Simulation summary

CaMgZn2In (I-4m2), on the lattice of CaMgZn2Al by PBEsol -> density of states within about 0.2 eV of the Fermi level 0.463 states/eV per atom
Sc5Nb2O12 (C2/m, #12) by r²SCAN -> density of states within about 0.4 eV of the Fermi level 0.063 states/eV per atom
Ti4IrAu (P4/mmm, #123) by MACE-MPA-0 (machine-learned potential) -> bulk modulus 169 GPa
SrCa2Ni3Si6 (C2/m, #12) by r²SCAN -> mean distance from Sr to its 20 nearest neighbours 3.494 Å, mean distance from Ca to its 20 nearest neighbours 3.489 Å
Nd3SnN (Pm-3m, #221) by PBEsol -> magnetic moment 2.2 μB per atom
MgPb2SnSe4 (C2/m, #12) by HSE06 -> lowest optical phonon at the zone centre (negative if imaginary) 46.26 cm⁻¹
Sc3CuGaAl2Ge2 (Amm2) by LDA (remark: doubtful: it includes the strain energy of another functional's geometry) -> formation energy -0.7 eV per atom
Ga2Al3P4As (Imm2, #44), at 4 GPa by r²SCAN -> lowest optical phonon at the zone centre (negative if imaginary) 79.94 cm⁻¹
In3Te4 (R-3m, #166), +0.75% uniaxial strain along [1-100] by r²SCAN+D3(BJ) (remark: without LO-TO splitting) -> highest zone-center phonon 158 cm⁻¹
Ti4ZrCu (P4/mmm) by SevenNet-l3i5 (machine-learned potential) (remark: doubtful: it relaxed to a cell whose proportions differ from the given one's by over 8%) -> formation energy 0.0 eV per atom
delafossite AgAlO2 (R-3m), at 12 GPa by PET-OMAD-S (machine-learned potential) (remark: without LO-TO splitting) -> highest zone-center phonon 742 cm⁻¹; vs experiment: AgAlO2 (3-layer polytype, R-3m) at ambient pressure: highest zone-centre phonon = 711 cm⁻¹ (powder, Raman)
MgPb2Br5Cl (Cm) by PBEsol -> transverse speed of sound in a polycrystal 1.269 km/s, elastic Debye temperature 135.1 K
fergusonite YTaO4 (C2/c, #15), +2% uniaxial strain along [100] by PET-OMAD-S (machine-learned potential) -> lowest optical phonon at the zone centre (negative if imaginary) 105.8 cm⁻¹
ordered ScSe0.5S0.5 (R3m, #160) by LDA -> density of states within about 0.2 eV of the Fermi level 0.479 states/eV per atom, mean Fermi velocity 3.034 10⁵ m/s
MgV2O6 (C2/m, #12), at 16 GPa by r²SCAN -> lowest optical phonon at the zone centre (negative if imaginary) 188.2 cm⁻¹, mean lattice thermal conductivity at 300 K 9.270 W/(m K), mean lattice thermal conductivity at 300 K with a single isotope of each element 9.302 W/(m K)
MgGaAlSeSTe2 (P1), +1% biaxial strain in the (010) plane by PBEsol (remark: without LO-TO splitting) -> highest zone-center phonon 394 cm⁻¹
YTa2Ni2 (I4/mmm, #139) by HSE06 -> lowest optical phonon at the zone centre (negative if imaginary) -95.66 cm⁻¹
ordered AlAs0.2Sb0.8 (R3m, #160), +2.25% shear strain between [0001] and [11-20] by PBEsol (remark: without LO-TO splitting) -> highest zone-center phonon 353 cm⁻¹
SnHg2ZnS4 (I-42m) by r²SCAN -> electron effective mass 0.44 electron masses
RbNa2AgSO (Pmn2_1, #31) by PBE0+SOC -> volume 24 Å³ per atom
Sb2O2Te (I4/mmm) by MACE-MPA-0 (machine-learned potential) -> formation energy -0.9 eV per atom
Y4In3GaSe2 (Pm, #6), +2.4% uniaxial strain along [010] by r²SCAN -> lowest optical phonon at the zone centre (negative if imaginary) 57.94 cm⁻¹
SnZn4Se5 (I-4) by r²SCAN+SOC -> calculated band gap 1.6 eV
Zr3MoPt2 (P4/mmm, #123) by PBEsol -> density of states within about 0.2 eV of the Fermi level 0.877 states/eV per atom, shear modulus (Hill average) 41.65 GPa, Young's modulus (Hill average) 115.9 GPa, elastic constant C11 244.3 GPa, elastic constant C12 156.7 GPa, elastic constant C13 138.1 GPa
Ba4SeS2Te (Pmmm, #47), +1% uniaxial strain along [001] by PBEsol -> lowest optical phonon at the zone centre (negative if imaginary) 39.28 cm⁻¹, mean electronic relative permittivity 5.469, long-wavelength refractive index (mean over directions) 2.339
Cr3Mo2WB6 (C2, #5) by r²SCAN -> lowest optical phonon at the zone centre (negative if imaginary) 181.1 cm⁻¹
ordered Cd0.4Zn0.6S (R3m, #160) by r²SCANh -> calculated band gap 2.5 eV
K2Rb2SSe (P4mm, #99) by AK13 -> mean electronic relative permittivity 2.699, onset of strong absorption (10 per μm) 6.226 eV, reflectance at 589 nm 6.044 %, refractive index at 589 nm 1.652, extinction coefficient at 589 nm 0.000, refractive index at 193 nm 2.691
TiNi5Sb (P4/mmm, #123), on the lattice of TiPd5Sb by PBEsol -> phonon-limited resistivity at 300 K 85 μΩ cm
Rb3ScAl2Sb3H3 (R3, #146) by GAM -> electron effective mass 0.86 electron masses
MgHgS2 (C2/m) by r²SCAN -> volume 22 Å³ per atom
NbS (I4_1md, #109) by WC -> density of states within about 0.2 eV of the Fermi level 0.578 states/eV per atom, mean Fermi velocity 4.519 10⁵ m/s